Computed values

compound; symmetry; system; functional; remark; result; experiment
TiMoCo4; P-6m2; +2.4% shear strain between [0001] and [1-100]; EAM (force field); -; "E_strained − E_unstrained 1.076 meV/atom; shear stress 1.086 GPa"; -
BiKS2; No. 74; -; r2SCAN meta-GGA; doubtful: so small a gap may close between the k-points; computed bandgap energy 0.09 eV; BiKS2 (R-3m): band gap 1.55 eV (powder, diffuse reflectance)
cubic CsO4Cl; -; -; SevenNet-l3i5 (machine-learned potential); -; wavenumber of the lowest-lying optical phonon at the Brillouin zone centre (negative if imaginary) 27.81 cm^-1; -
TiHfSi4; No. 38; -; DFT (PBEsol); -; atomic volume 14.9 Å³ per atom; -